Formula  Space group  Case  Theory  Volume per atom [Å³/atom]  measured
ceria (CeO2)  -  -  rev-vdW-DF2  13.6  volume = 13.20 Å³/atom (diffraction)
PtCoO2  R-3m  -  SevenNet-l3i5 (machine-learned potential)  10.6  -
CuHg2BSe2S2  C2, no. 5  1/1 SL  PBEsol+D3(BJ)  19.8  -
ordered Fe2CoSi0.5Ge0.5  P-4m2, no. 115  1/1 SL  DFT-r2SCAN  11.1  -
MnFe2  Fmmm, no. 69  -  PET-OMat-S (machine-learned potential)  11.2  -
SrAuZn  Pnma, no. 62  -  DFT-HSE06  24.4  -
In2Ga2PN2Sb  P-4, no. 81  2/2 SL  DFT-PBEsol  19.0  -
NdYGa4Sb2  P4/mmm  2 + 2 superlattice  SevenNet-l3i5 (machine-learned potential)  23.3  -